First-principles data

| formula | space group | case | method | volume [Å³/atom] | experiment |
|---|---|---|---|---|---|
| SnP | R-3m | - | LDA | 25 | - |
| L21 ZrPd2In | - | - | r2SCAN | 18 | - |
| monoclinic Cu2GeS3 | Cc | -3% biaxial strain in the (100) plane | r2SCAN | 18 | - |
| Cd2SnSiAs4 | Aem2 | - | r2SCAN | 26 | - |
| Mg3ZnSe2Te2 | R3m | - | r2SCAN | 29 | - |
| NpAs | Fm-3m | - | SCAN+rVV10 | 24 | volume 24.67 Å³/atom (diffraction) |
| CSi5 | R32 | -1% biaxial strain in the (0001) plane | Tersoff (force field) | 16 | - |
| Zr3Ni4Ge4 | Immm | - | PBEsol | 15 | - |
| PdCuIn | P-6m2 | - | PBEsol | 16 | - |
| Ga3BP4 | Amm2 | - | LDA | 17 | - |
| MnNi6Cu | P4/mmm | - | HSE12 | 12 | - |
| MoSn2O6 | P42/mnm | - | r2SCAN | 12 | - |